Calculated properties

With PBE, we obtain for VReIr6 in P-6m2 (+0.75% biaxial strain in the (10-10) plane) a volume per atom of 14.4 Å³/atom.

Calculations on B2 PdZr with MACE-MPA-0 (machine-learned potential) yield a volume per atom of 19.0 Å³/atom.

With PBE+U, we obtain for F6NiZr in Fm-3m a volume per atom of 16.7 Å³/atom.

With SevenNet-0 (machine-learned potential), we obtain for ReS2TaTe2 in Imm2 (under biaxial strain of -1.5% in the (010) plane) (remark: doubtful: it relaxed to a cell whose proportions differ from the given one's by over 8%) a volume per atom of 23.3 Å³/atom.

With r2SCAN+rVV10, we obtain for MoNbSe4 in Pmma (at 2 GPa) a volume per atom of 20.5 Å³/atom.

Calculations on HfS4Sn in Cmmm with PBE yield a volume per atom of 23.4 Å³/atom.

With PET-MAD-S 1.6 (machine-learned potential), we obtain for ordered In0.5Ga0.5O in P63/mmc a volume per atom of 12.7 Å³/atom.

Calculations on As2In4PSb in Pmm2 with PBEsol yield a volume per atom of 29.0 Å³/atom.

Calculations on MnRhNiSn in F-43m (at 5 GPa) with PBEsol yield a volume per atom of 13.9 Å³/atom.

With AM05, we obtain for Ge2PbSi in P-4m2 ([110] axis strained uniaxially by +1%) a volume per atom of 26.3 Å³/atom.

Calculations on CdHgSeTe in P3m1 with Stillinger-Weber (force field) yield a volume per atom of 30.7 Å³/atom.

Calculations on CoCu in P-6m2 (-0.8% uniaxial strain along [11-20]) with PET-OMat-S (machine-learned potential) yield a volume per atom of 11.3 Å³/atom.

Calculations on ordered CdSe0.5Te0.5 in P-4m2 with PBE yield a volume per atom of 32.7 Å³/atom.

Calculations on Mn3GaN in Pm-3m with PBE yield a volume per atom of 10.8 Å³/atom. Experiment gives it a volume of 11.85 Å³/atom (diffraction).

Calculations on ordered GaP0.25As0.75 in Pc (under biaxial strain of +3% in the (010) plane) with PW91 yield a volume per atom of 24.3 Å³/atom.

Calculations on CaClMoTe2 in I-4m2 with LDA yield a volume per atom of 27.2 Å³/atom.

Calculations on potassium orthostannate in P-1 (under biaxial strain of -0.5% in the (001) plane) with PBEsol yield a volume per atom of 19.8 Å³/atom. When unstrained K4SnO4 (P-1) is measured, the volume is 19.83 Å³/atom (diffraction).

With PBE, we obtain for GeSi5 in Imm2 ([001] axis strained uniaxially by +3%) a volume per atom of 21.2 Å³/atom.

With GFN1-xTB (tight binding), we obtain for platinum (under biaxial strain of -0.8% in the (001) plane) a volume per atom of 17.2 Å³/atom. When unstrained Pt (Fm-3m) is measured, the volume is 15.08 Å³/atom (diffraction).

With PBEsol, we obtain for CdMnS3Zn in Imm2 (under biaxial strain of -1.5% in the (001) plane) a volume per atom of 20.9 Å³/atom.

With AM05, we obtain for Pd2Ni2GeSi3 in Pm (+1% biaxial strain in the (001) plane) a volume per atom of 13.7 Å³/atom.

With PBE, we obtain for AsPSnZn in I212121 (under biaxial strain of +1% in the (001) plane) a volume per atom of 25.0 Å³/atom.

Calculations on Al2O6PbSn in P4/mmm with r2SCAN yield a volume per atom of 10.4 Å³/atom.

Calculations on Cd2ClP in R-3m with PET-OMAD-S (machine-learned potential) yield a volume per atom of 21.7 Å³/atom.